crystal & symmetry & system & functional & remark & calculated energy band gap [eV] & measured \\
\hline
CaFeOS & Cmc2$_{1}$, No. 36 & on the lattice of CaCoOS & hybrid DFT (HSE06) & - & 2.51 & unstrained CaFeOS (polar hexagonal layered, CaZnOS type, P63mc): band gap 1.43 eV (powder, diffuse reflectance UV-visible spectroscopy) \\
Pd$_{4}$Ni$_{4}$Pt & I4/mmm, No. 139 & - & HSE12s & - & 0.00 & - \\
V2SnO6 & P-31m & spins ferromagnetic & DFT (r2SCAN) & - & 0.00 & - \\
HfTi$_{2}$Si$_{3}$ & P-1, No. 2 & - & hybrid DFT (HSE06) & - & 0.00 & - \\
AgKIn$_{2}$O$_{2}$ & Cm, No. 8 & - & LAK & - & 0.00 & - \\
Ga2TaSbO8 & Cmmm & at 9 GPa & DFT-PBEsol & - & 1.72 & - \\
K3TaSeTe3 & Cmc21 & Cm order with 39% unlike pairs & PBE0 & - & 2.80 & - \\
C$_{2}$H$_{9}$N$_{4}$O$_{4}$As & Cc, No. 9 & on the lattice of C2H9N4O4P & HSE06+D3 & - & 6.50 & - \\
Pb$_{2}$NiF$_{6}$ & P-3m1, No. 164 & - & MN15 & - & 7.13 & - \\
Mn$_{2}$Rh$_{3}$Sb & P-3m1, No. 164 & +3% biaxial strain in the (0001) plane, other dimensions held & PBEsol+DMFT & - & 0.00 & - \\
Hf$_{2}$TaW$_{6}$ & C2/m, No. 12 & on the lattice of Ti2TaW6 & WC & - & 0.00 & - \\
W$_{2}$GaC & R3m, No. 160 & on the lattice of Nb2GaC & r2SCAN+SOC & - & 0.00 & - \\
SnGeO$_{3}$ & Cmcm, No. 63 & - & hybrid DFT (HSE06) & doubtful & 1.12 & - \\
CaNiF$_{6}$ & R-3, No. 148 & +1.2% biaxial strain in the (11-20) plane & DFT (LDA) & - & 1.56 & - \\
Ge$_{2}$Ga$_{2}$S$_{5}$ & P-3m1, No. 164 & - & DFT (r2SCAN) & - & 0.00 & - \\
HfTiZr$_{4}$Sn$_{4}$ & P4/m, No. 83 & on the lattice of HfTiZr4Ga4 & HISS & - & 0.00 & - \\
Pb6Zn2TeSSe6 & I4mm & - & hybrid DFT (HSE06) & - & 0.49 & - \\
Ti$_{5}$CuNi$_{2}$ & P4$_{2}$/mmc, No. 131 & - & hybrid DFT (HSE06) & - & 0.00 & - \\
Cs2CdTiO4 & I-4 & - & r2SCAN+D3(BJ) & - & 3.92 & - \\
Mg$_{2}$Cd$_{3}$ZnSe$_{6}$ & P2/m, No. 10 & - & DFT (r2SCAN) & doubtful: the gap is so narrow that the bands may be crossed or inverted & 0.12 & - \\
Fe2Mn3Pt & P-3m1 & -1.2% biaxial strain in the (0001) plane & DFT-PBEsol & - & 0.00 & - \\
Sr$_{2}$ZrPt$_{3}$Sb$_{4}$ & P-4m2, No. 115 & - & DFT (r2SCAN) & - & 0.00 & - \\
La$_{4}$As$_{2}$SbBi & P2/m, No. 10 & +1.2% uniaxial strain along [100] & hybrid DFT (HSE06) & - & 0.00 & - \\
Ca$_{3}$LaNP$_{2}$ & Immm, No. 71 & - & TASK & - & 1.45 & - \\
C$_{6}$H$_{22}$Br$_{4}$N$_{2}$Sn & P-1, No. 2 & at 3 GPa & HSE06+D3(BJ) & - & 5.34 & - \\
H2CdF4 & C2/m & - & DFT-PBEsol & - & 4.24 & - \\
Sr$_{2}$NiTaO$_{6}$ & Fm-3m, No. 225 & spins ferromagnetic & MS-PBEl & - & 0.00 & - \\
Pb$_{3}$RuFe$_{2}$O$_{9}$ & P4/mmm, No. 123 & - & PBEsol+SOC & - & 0.00 & - \\
thallium fluoride & P6$_{3}$/mmc, No. 194 & - & hybrid DFT (HSE06) & - & 3.79 & - \\
Co$_{3}$Si & Pm-3m, No. 221 & spins alternating (111) planes & HSE12s & - & 0.00 & Co3Si (phase not stated): band gap 0 eV (metallic, no gap) \\
BaAg$_{2}$As$_{2}$ & I4/mmm, No. 139 & at 2 GPa & DFT (r2SCAN) & - & 0.00 & - \\
NbMoCu$_{2}$Al$_{4}$ & C222, No. 21 & - & hybrid DFT (HSE06) & - & 0.00 & - \\